Q: What does G0W0@r2SCAN give for In₂NO₂Cl₅ (Amm2) (start: r²SCAN)?
A: The least direct gap by G0W0 from r2SCAN is 5.07 eV and the excess of the least direct gap over the band gap by G0W0 from r2SCAN is 0.04 eV.

Task: estimate the G0W0@r2SCAN result for GeHSeF (P2₁) (start: r²SCAN).
Answer: least direct gap by G0W0 from r2SCAN 1.99 eV and excess of the least direct gap over the band gap by G0W0 from r2SCAN 0.00 eV

Q: What does G0W0@r2SCAN give for SnKSb (P6₃mc) (start: r²SCAN)?
A: The least direct gap by G0W0 from r2SCAN is 1.00 eV and the excess of the least direct gap over the band gap by G0W0 from r2SCAN is 0.02 eV.

Task: estimate the G0W0@r2SCAN result for kyawthuite (BiSbO₄) (start: r²SCAN).
Answer: least direct gap by G0W0 from r2SCAN 4.65 eV and excess of the least direct gap over the band gap by G0W0 from r2SCAN 0.06 eV

In experiments on Lu2ZnS4 (Pnma), the band gap is 3.7 eV (olivine type).
Task: estimate the G0W0@r2SCAN result for Lu2ZnS4 (Pnma).
Answer: least direct gap by G0W0 from r2SCAN 3.92 eV and excess of the least direct gap over the band gap by G0W0 from r2SCAN 0.00 eV

Task: estimate the G0W0@r2SCAN result for NaBaH3 (R-3c).
Answer: least direct gap by G0W0 from r2SCAN 4.97 eV and excess of the least direct gap over the band gap by G0W0 from r2SCAN 0.03 eV

Task: estimate the G0W0@r2SCAN result for PbLi₈O₆ (R3̄) (start: r²SCAN).
Answer: least direct gap by G0W0 from r2SCAN 5.09 eV and excess of the least direct gap over the band gap by G0W0 from r2SCAN 0.12 eV

Q: What does G0W0@r2SCAN give for Ge₂Cl (P3̄m1) (start: r²SCAN)?
A: The least direct gap by G0W0 from r2SCAN is 1.28 eV and the excess of the least direct gap over the band gap by G0W0 from r2SCAN is 0.02 eV.

Task: estimate the G0W0@r2SCAN result for BaGaH5 (F-43m) (start: r²SCAN).
Answer: least direct gap by G0W0 from r2SCAN 4.40 eV and excess of the least direct gap over the band gap by G0W0 from r2SCAN 0.09 eV

Q: What does G0W0@r2SCAN give for TiHfO₄ (Cmm2)?
A: The least direct gap by G0W0 from r2SCAN is 4.79 eV and the excess of the least direct gap over the band gap by G0W0 from r2SCAN is 0.22 eV.

Task: estimate the G0W0@r2SCAN result for PtPdSeBr₂ (Cm) (start: r²SCAN).
Answer: least direct gap by G0W0 from r2SCAN 1.66 eV and excess of the least direct gap over the band gap by G0W0 from r2SCAN 0.26 eV

Q: What does G0W0@r2SCAN give for CsBaCO₃F (P6̄m2)?
A: The least direct gap by G0W0 from r2SCAN is 7.29 eV and the excess of the least direct gap over the band gap by G0W0 from r2SCAN is 0.00 eV.

Q: What does G0W0@r2SCAN give for Na₂CsBAs₂ (I4/mmm) (start: r²SCAN)?
A: The least direct gap by G0W0 from r2SCAN is 3.33 eV and the excess of the least direct gap over the band gap by G0W0 from r2SCAN is 0.20 eV.

Experiment gives LiTaO3 (R3c) a smallest direct gap of 4.9 eV (298 K).
Task: estimate the G0W0@r2SCAN result for ferroelectric LiTaO3 (R3c).
Answer: least direct gap by G0W0 from r2SCAN 5.93 eV and excess of the least direct gap over the band gap by G0W0 from r2SCAN 0.03 eV

Experiment gives ZnGeAs2 (I-42d) a band gap of 1.15 eV.
Q: What does G0W0@r2SCAN give for chalcopyrite ZnGeAs2 (I-42d) (start: r²SCAN)?
A: The least direct gap by G0W0 from r2SCAN is 1.02 eV and the excess of the least direct gap over the band gap by G0W0 from r2SCAN is 0.00 eV.

Q: What does G0W0@r2SCAN give for ScSr₂SbO₆ (Fm3̄m) (start: r²SCAN)?
A: The least direct gap by G0W0 from r2SCAN is 6.59 eV and the excess of the least direct gap over the band gap by G0W0 from r2SCAN is 0.00 eV.

In experiments on ZnMoO4 (P-1), the optical gap is 3.96 eV (roughly, as the cut-off of a 2 mm thickness, at an unstated temperature, by optical transmission, on a single crystal).
Task: estimate the G0W0@r2SCAN result for ZnMoO4 (P-1).
Answer: least direct gap by G0W0 from r2SCAN 5.99 eV and excess of the least direct gap over the band gap by G0W0 from r2SCAN 0.06 eV

Q: What does G0W0@r2SCAN give for CoScB₂O₆ (R3̄) (start: r²SCAN)?
A: The least direct gap by G0W0 from r2SCAN is 3.57 eV and the excess of the least direct gap over the band gap by G0W0 from r2SCAN is 0.12 eV.

Task: estimate the G0W0@r2SCAN result for aeschynite-type Ta₂CaO₆ (start: r²SCAN).
Answer: least direct gap by G0W0 from r2SCAN 5.56 eV and excess of the least direct gap over the band gap by G0W0 from r2SCAN 0.00 eV

Q: What does G0W0@r2SCAN give for Cs₂Te₅ (C2/m) (start: r²SCAN)?
A: The least direct gap by G0W0 from r2SCAN is 1.40 eV and the excess of the least direct gap over the band gap by G0W0 from r2SCAN is 0.23 eV.

Q: What does G0W0@r2SCAN give for TiSrSiO₅ (C2/c)?
A: The least direct gap by G0W0 from r2SCAN is 5.31 eV and the excess of the least direct gap over the band gap by G0W0 from r2SCAN is 0.11 eV.

Task: estimate the G0W0@r2SCAN result for SnKAs (P6₃mc) (start: r²SCAN).
Answer: least direct gap by G0W0 from r2SCAN 1.17 eV and excess of the least direct gap over the band gap by G0W0 from r2SCAN 0.02 eV

Q: What does G0W0@r2SCAN give for Cs₂O₂ (Immm)?
A: The least direct gap by G0W0 from r2SCAN is 3.90 eV and the excess of the least direct gap over the band gap by G0W0 from r2SCAN is 0.04 eV.

Q: What does G0W0@r2SCAN give for β-SeO₂ (Pmc2₁) (start: r²SCAN)?
A: The least direct gap by G0W0 from r2SCAN is 6.13 eV and the excess of the least direct gap over the band gap by G0W0 from r2SCAN is 0.25 eV.

Task: estimate the G0W0@r2SCAN result for SrCaAs2 (P-62m) (start: r²SCAN).
Answer: least direct gap by G0W0 from r2SCAN 1.88 eV and excess of the least direct gap over the band gap by G0W0 from r2SCAN 0.84 eV

Q: What does G0W0@r2SCAN give for GaAg₂BSe₄ (Pc)?
A: The least direct gap by G0W0 from r2SCAN is 2.14 eV and the excess of the least direct gap over the band gap by G0W0 from r2SCAN is 0.00 eV.

Task: estimate the G0W0@r2SCAN result for KBH₄ (P3m1) (start: r²SCAN).
Answer: least direct gap by G0W0 from r2SCAN 9.75 eV and excess of the least direct gap over the band gap by G0W0 from r2SCAN 0.26 eV

Q: What does G0W0@r2SCAN give for BiLiO₂ (Pccm) (start: r²SCAN)?
A: The least direct gap by G0W0 from r2SCAN is 3.71 eV and the excess of the least direct gap over the band gap by G0W0 from r2SCAN is 0.07 eV.

Task: estimate the G0W0@r2SCAN result for AuKSe₂ (P4/mbm).
Answer: least direct gap by G0W0 from r2SCAN 2.13 eV and excess of the least direct gap over the band gap by G0W0 from r2SCAN 0.32 eV

Task: estimate the G0W0@r2SCAN result for AlTaO4 (P2/c).
Answer: least direct gap by G0W0 from r2SCAN 6.24 eV and excess of the least direct gap over the band gap by G0W0 from r2SCAN 0.27 eV

Task: estimate the G0W0@r2SCAN result for TaCsB₂O₆ (Pmn2₁) (start: r²SCAN).
Answer: least direct gap by G0W0 from r2SCAN 6.26 eV and excess of the least direct gap over the band gap by G0W0 from r2SCAN 0.39 eV

Task: estimate the G0W0@r2SCAN result for La₃CsO₂N₂ (Cm).
Answer: least direct gap by G0W0 from r2SCAN 1.95 eV and excess of the least direct gap over the band gap by G0W0 from r2SCAN 0.00 eV